Computed values

Compound, Space group, Case, Theory, Remark, Volume [Å^3/atom], experimental value
orthorhombic AlZn2AgSr, Imm2, -, MACE-MPA-0 (machine-learned potential), -, 21.8, -
monoclinic In5PN2Sb2, C2/m, -, DFT (PBEsol), -, 20.0, -
Zr2Ta2SiGe, Cmcm, -, GAM, -, 18.0, -
rhombohedral HgCdO2, R-3m, -, PET-OMAD-S (machine-learned potential), -, 16.3, HgCdO2 (C2/m): volume 15.04 Å³/atom (diffraction)
Ga2AlPAs2, P3m1, at 4 GPa, HSE06 hybrid DFT, -, 21.0, -
hexagonal Au3YB2, P6/mmm, -, r2SCAN-L, -, 15.8, -
rhombohedral In7P3AsSb3, R3m, -, r2SCAN meta-GGA, -, 30.1, -
rhombohedral Pb3Ge7, R3m, -, r2SCAN+rVV10, -, 27.1, -
tetragonal IrNb, P4/mmm, +0.8% (110) biaxial strain, vdW-DF-cx, -, 15.9, unstrained IrNb (P4/mmm): volume 15.67 Å³/atom (diffraction)
α-magnesium chloride, R-3m, -, HSE06+D3, -, 22.9, volume 21.88 Å³/atom (diffraction)
monoclinic MoW3S7O, Pm, -, rVV10, -, 17.9, -
Sc6O, P-31m, at 1 GPa, DFT (PBEsol), -, 19.9, -
monoclinic Si3C2, Cm, -0.8% (001) biaxial strain, MEAM (force field), doubtful: it relaxed to a cell whose proportions differ from the given one's by over 8%, 11.6, -
monoclinic As3PTe6, Pm, -, HSE06+D3(BJ), -, 25.5, -
tetragonal HgCdS2, P-4m2, at a pressure of 8 GPa, DFT (PBEsol), -, 22.7, -
monoclinic Pb2CaBr6, C2/m, -, r2SCAN+rVV10, -, 33.3, -
tetragonal Ti2TaScP2, I4mm, -, r2SCAN-L, -, 15.6, -
monoclinic Ga2Cu2TeS3, C2, -, HSE06 hybrid DFT, -, 20.9, -
rhombohedral GeSiO3, R-3, -, LC-ωPBE+SOC, -, 13.0, -
TlIn3H4S4, P1, -, HSE06+D3(BJ), -, 21.5, -
orthorhombic dipotassium ditelluride (KTe), Pbam, -0.8% (001) biaxial strain, r2SCAN+D3(BJ), -, 34.2, unstrained KTe (P63/mmc): volume 42.70 Å³/atom (diffraction)
tetragonal Rh2RuCuSc8, I4/mmm, -, HSE06 hybrid DFT, -, 20.0, -
orthorhombic Al7Ru, Pmmm, -, DFT (PBEsol), -, 15.2, -
tetragonal barium orthogermanate (Ba2GeO4), I4/mmm, uniaxially strained by -1% along [001], MACE-MPA-0 (machine-learned potential), -, 15.4, -